First-principles data

* TlCsClI in No. 99: PET-OMat-S (machine-learned potential) VRH shear modulus G 3.75 GPa, Young's modulus E in the Hill approximation 9.95 GPa, c11 18.69 GPa, c12 11.05 GPa, c13 3.61 GPa, c33 14.82 GPa
* Al₃B₅As₈ in No. 8: r2SCAN meta-GGA density of states within about 0.4 eV of the Fermi energy 0.064 states/eV per atom
* monoclinic MnLi₂O₃, neutral V_Mn defect, calculated in a cell of 36 atoms: r2SCAN meta-GGA (remark: doubtful: the moment doesn't fit the electron count, so bands are partly filled on this k-mesh) net spin magnetic moment per cell 0.793 Bohr magnetons, largest single-site spin moment (m_max) 2.420 Bohr magnetons
* M'-YTaO4 in P2/c: PBE0@PBE calculated widest gap in the density of states around E_F 6.651 eV, calculated HOMO-LUMO gap 6.651 eV; vs experiment: optical gap 5.1 eV (at an unstated temperature, from absorption and luminescence, on a powder)
* BiSbSeTe₂ in No. 12, 2D sheet, 1 monolayer: PBE0@PBE E_vac − E_VBM 5.7 eV
* BiSbTe₃ in No. 12: GLLB-SC calculated band gap E_g 0.3 eV
* TiSi(010) surface in No. 65, d_slab = 6.3 Å: WC workfunction 3.6 eV
* TiS₂ in No. 164, 2D sheet, layer count 3: LDA (VWN) (remark: doubtful) density of states within about 0.2 eV of the Fermi energy 0.176 states/eV per atom